First-principles data

crystal	symmetry	case	method	cell volume per atom [Å3/atom]	experimental value
Ag4Hg2Si2Te5Se3	P1	-	r²SCANh+SOC	29.3	-
KGeAs	P3m1	-	DFT-PBEsol	26.7	-
Sc2InAlN4 (scandium indium aluminum nitride)	P4mm	+0.75% (001) biaxial strain	DFT-r2SCAN	11.2	-
M'-YTaO4	P2/c	-1.5% biaxial strain in the (010) plane	CHGNet 0.3.0 (machine-learned potential)	12.6	unstrained YTaO4 (P2/c): volume 12.21 Å³/atom (diffraction)
SnPb4S4Se	R-3m	+2% (0001) biaxial strain	DFT-PBEsol	26.3	-
As5P3	P3m1	+2% strain applied along the [11-20] axis	rVV10	24.4	-
monoclinic barium bismuthate	C2/m	-1% (001) biaxial strain	HSE12s	16.0	unstrained BaBiO3 (C2/m): volume 16.51 Å³/atom (diffraction)
Hg2Mn2STe3	R3m	-	DFT-PBEsol	29.9	-
CaInGeH	P3m1	-	LAK	21.6	-
SrMg2N2 (strontium magnesium nitride)	P-3m1	+2% (0001) biaxial strain	vdW-DF	15.8	-
Al2Se2Te	I41md	-3% uniaxial strain along [100]	PET-OMAD-S (machine-learned potential)	27.6	-
Ba4Si2Se7S	Pm	-	DFT-r2SCAN	30.3	-
SnPb3Se3Te	R3m	-	DFT-PBEsol	29.1	-
Cu2Ca2PAs	P-6m2	-	r²SCAN+D3(BJ)	18.6	-
PbZn4S2Se3	R3m	-	DFT-PBEsol	23.6	-
cubic perovskite HgCsCl3	-	-	SevenNet-0 (machine-learned potential)	31.7	volume 32.20 Å³/atom (diffraction)